Computed values

According to PBE+D3(BJ), CaAgAs (P-62m) (remark: doubtful: it includes the strain energy of another functional's geometry) has an E_form of -0.83 eV atom⁻¹.

At the GGA-PBEsol level, GdPd3 (Pm-3m) shows an average volume per atom of 16.9 Å³ per atom. Experiment gives it a volume of 16.98 Å³/atom (diffraction).

At the GGA-PBE level, LaCeB4C4 (P4/m) shows a D_calc of 5.471 g/cm^3, an average nearest-neighbour interatomic distance of 1.787 Å, a unit-cell parameter a of 5.390 Å, a c-axis length of 3.869 Å, a mean Ce–neighbor distance (16 nearest neighbors) of 2.814 Å and a mean La–neighbor distance (16 nearest neighbors) of 2.832 Å.

At the DFT-LDA level, the (001) surface plane of RbF (Fm-3m) (thickness t = 13.7 Å) shows a computed band-gap energy of 5.17 eV. As measured, bulk RbF (NaCl structure, Fm-3m) has a band gap of 10.3 eV.

According to r²SCAN, the neutral V_C defect (site 1 of 3) in Hf3ZrC4 (Pmmm) (pure-element reservoirs, 32-atom supercell) has an E_form of 1.58 eV.

According to r²SCAN, Sn4S6TeSe (Pm) has a computed band-gap energy of 0.00 eV.

According to GGA-PBE, the (100) surface of beta-GaAlO3 (C2/m) (5.9 Å film) has an electron affinity (EA) of 3.86 eV.

According to r2SCAN+D3(BJ), a 2D form of HfZrS4 (C2/m) (2-layer) has a computed Eg^dir of 1.484 eV.

At the r²SCAN level, the O_C defect in TiMo3C2N2 (P-3m1) (with 12.5% oxygen) shows an electronic DOS in a window of about ±0.4 eV centered on the Fermi energy of 0.367 states/eV per atom.

At the GGA-PBEsol level, S substituting for N (site 5 of 8) in GeSi5N8 (Pm) (1 in 16) shows a unit-cell parameter a of 7.868 Å, a b-axis lattice constant of 3.002 Å, a c-axis length of 7.732 Å, an average of the 3 shortest interatomic distances from the doping site of 2.176 Å and a volumetric strain based on volume per atom of 4.201 %.

According to GGA-PBE, WIrO4 (Cmmm) has an electronic DOS in a window of about ±0.2 eV centered on the Fermi energy of 0.269 states/eV per atom.

At the r²SCAN level, ScZrGa2Ge2 (C2) shows an electronic DOS in a window of about ±0.4 eV centered on the Fermi energy of 0.402 states/eV per atom.

At the r²SCAN level, a thin (100)-oriented layer of AgCu2Sn (approximately 9 Å thick, indexed in the ordered unit cell, with Ta on the outermost Sn sites) shows a work function Φ of 4.71 eV.

At the r²SCAN level, the (001) surface of rock-salt PbSe (Fm-3m) (6.2 Å film) shows an IP of 4.60 eV.

At the SevenNet-l3i5 (machine-learned potential) level, the (100) surface of TaNbN2 (Imm2) (7.4 Å film) shows a surface energy per unit area of 2.66 J/m^2.

According to GGA-PBE, the Cl_B defect (site 3 of 3) in hP12-WB2 (with 12.5% chlorine) (remark: doubtful) has a volumetric strain based on volume per atom of 26.32 %.

According to r²SCAN, a neutral Hf-on-Al antisite (site 1 of 2) in C14 HfAl2 (P63/mmc) (36-atom cell) has an electronic DOS in a window of about ±0.4 eV centered on the Fermi energy of 0.437 states/eV per atom.

At the HSE06@PBE level, the (100) surface plane of rutile-type SiO2 (thickness t = 8.5 Å) shows a computed band-gap energy of 6.54 eV. In experiments on bulk SiO2 (P42/mnm), the optical gap is 8.75 eV (single crystal, 290 K, optical absorption threshold).

At the GGA-PBE level, fcc Au shows an average volume per atom of 17.9 Å³ per atom. In the lab, it shows a volume of 16.88 Å³/atom (293 K, diffraction).

At the SevenNet-l3i5 (machine-learned potential) level, Ba3SrAl2Nb2O12 (I4mm) shows an average volume per atom of 13.2 Å³ per atom.

According to EAM (force field), Ta (Im-3m) has a polycrystalline longitudinal sound velocity of 4.121 km/s, a transverse acoustic velocity vT in polycrystalline form of 2.022 km/s and a θD from the mean sound velocity of 257.9 K. In experiments on it, the longitudinal speed of sound is 4159 m/s, or 4.159 km/s (293 K), the transverse speed of sound is 2.039 km/s (300 K, Hill average of single-crystal elastic constants) and the Debye temperature is 247 K.

At the r²SCAN level, the neutral N_i defect in HfTi3N4 (R-3m) (pure-element reservoirs, 32-atom supercell) shows an E_form of 4.35 eV.

At the optB88-vdW level, the (001) surface plane of rock-salt NbC (Fm-3m) (thickness t = 6.7 Å) (remark: doubtful: it includes the strain energy of another functional's geometry) shows a surface energy per unit area of 1.73 J/m^2. Experiment gives NbC (Fm-3m) a mean surface energy of 2.35 J/m².

According to GGA-PBE, a neutral C vacancy (site 1 of 8) in TiSiC2 (P3m1) (48-atom cell) has a mean radial displacement of the defect's first coordination shell (positive outward) of -0.032 Å and a maximum host-atom displacement Δr_max of 0.088 Å.

At the DFT-LDA level, a vanadium atom occupying a Hf lattice site in a sheet of HfSTe (with 14.3% vanadium and +2% equibiaxial strain in the sheet plane) (remark: doubtful: the moment doesn't fit the electron count, so bands are partly filled on this k-mesh) shows a total magnetic moment per cell of 2 μ_B and a largest atomic spin magnetic moment of 2.058 μ_B.

At the GGA-PBE level, the neutral Vac_Ti defect in VTiSi2 (Pmmm) (32 atoms per supercell) shows an electronic DOS in a window of about ±0.4 eV centered on the Fermi energy of 0.723 states/eV per atom.

At the DFT-LDA level, CaC2-II (C2/c) (remark: doubtful: it includes the strain energy of another functional's geometry) shows an E_form of 0.16 eV atom⁻¹. In the lab, CaC2 (C11, I4/mmm) shows a formation enthalpy of -59.8 kJ/mol (298 K).

At the GGA-PBE level, the (010) surface plane of ZrTiC2 (Pmmn) (thickness t = 9.1 Å) shows an electronic DOS in a window of about ±0.2 eV centered on the Fermi energy of 0.180 states/eV per atom.

At the PBEsol+D3(BJ) level, the (100) surface plane of beta-Sn-type InSb (thickness t = 14.5 Å) (remark: doubtful: it includes the strain energy of another functional's geometry) shows a surface energy per unit area of 0.77 J/m^2.

According to SevenNet-0 (machine-learned potential), a neutral He interstitial in Rh3Si2 (P-3m1) (under -1% of biaxial strain in the (0001) plane, 30-atom cell, Si-rich) has an E_form of 0.51 eV.

According to DFT-LDA, CaMnSi (P4/nmm) has an electronic DOS in a window of about ±0.4 eV centered on the Fermi energy of 0.779 states/eV per atom, an electron spin polarization in an energy window around EF of -12.33 % and a largest atomic spin magnetic moment of 1.776 μ_B. Experimentally, CaMnSi (P4/nmm) has an ordered moment of 3.27 μB (powder, for Mn, neutron diffraction).

At the PET-OMAD-S+D3(BJ) (machine-learned potential) level, the (001) surface plane of W2MoSi6 (C222) (thickness t = 19.8 Å) shows a surface energy per unit area of 2.81 J/m^2.